Calculated properties

Crystal	Space group	Case	Method	Remark	Result	measured
PdCo8 intermetallic	I4/mmm, #139	+3% biaxial strain in (001), no Poisson relaxation	MEAM (force field)	-	strain energy 30.80 meV/atom; average in-plane normal stress (+ tensile, − compressive) 13.12 GPa	-
SnGe7C2	I-4m2	-	GGA-PBEsol	without LO-TO splitting	maximum zone-center phonon frequency (no LO-TO splitting) 494 1/cm	-
Te (tellurium)	P3121, #152	-	HSE03	-	computed minimum direct energy gap 0.788 eV	band gap = 0.33 eV
InAlO3 (indium aluminum oxide)	R-3, #148	-	r²SCAN+D3(BJ)-ATM	-	hole effective mass (harmonic mean over directions) 2.150 m_0	-
pyrite-type PbO2	Pa-3	-	WC	-	average volume per atom 13.3 Å3/atom	PbO2 (P42/mnm): volume = 13.88 Å³/atom (diffraction)
GeSiC2	P-4m2, #115	+2% (001) biaxial strain	RS-DDH	-	computed band gap Eg 2.50 eV	-
MgZn3O4 (magnesium zinc oxide)	P-4m2, #115	+2% (001) biaxial strain	rigid-ion Morse (force field)	-	strain energy 1.903 meV/atom; average in-plane normal stress (+ tensile, − compressive) 1.218 GPa	-
Ta4WMo intermetallic	P4/mmm, #123	-	r²SCAN	-	average volume per atom 17.2 Å3/atom	-
W2N (ditungsten nitride)	Pmmn, #59	-	GGA-PBEsol	-	average volume per atom 11.9 Å3/atom	-
Li3BrICl	Cc, #9	-1.5% (100) biaxial strain	GGA-PBEsol	-	wavenumber of the lowest-lying optical phonon at the Brillouin zone centre (negative if imaginary) 32.65 1/cm; orientationally averaged electronic relative permittivity εr,∞ 2.997; polarization-averaged long-wavelength refractive index 1.731	-
Ge3SeTe2	P3m1, #156	+2.4% (0001) biaxial strain	HSE	-	computed minimum direct energy gap 0.949 eV; strain energy 8.761 meV/atom; average in-plane normal stress (+ tensile, − compressive) 2.213 GPa	-
TaNbWSi6	Fmm2	-	r²SCAN	-	unit-cell parameter a 4.605 Å; lattice parameter b 8.032 Å; unit cell dimension c 13.79 Å; mass density 8.159 g/cc; ⟨dNN⟩ 2.646 Å	-
Ga2Al4P3As3	Pmm2, #25	-	revTPSS	doubtful: it includes the strain energy of another functional's geometry	ΔHf -0.46 eV atom⁻¹	-
Ag3PO4 (silver phosphate)	P-3m1, #164	ε_[11-20] = +0.5%, uniaxial	r²SCAN+D4	-	strain energy 0.076 meV/atom; longitudinal stress in uniaxial tension (+) or compression (−) 0.354 GPa	-
CdAl4As4S	R3m, #160	+0.75% (0001) biaxial strain	GGA-PBEsol	-	wavenumber of the lowest-lying optical phonon at the Brillouin zone centre (negative if imaginary) 39.16 1/cm; lattice thermal conductivity at 300 K, averaged over x, y and z 16.65 W/(m K); 300 K lattice thermal conductivity (LTC) transverse to the c axis 21.29 W/(m K); directionally averaged lattice thermal conductivity at 300 K without isotope scattering 16.86 W/(m K)	-
tetradymite-type Sb2SeTe2	R-3m	+4.5% shear strain between [1-100] and [0001]	rVV10	-	strain energy 3.783 meV/atom; shear stress σs 0.727 GPa	-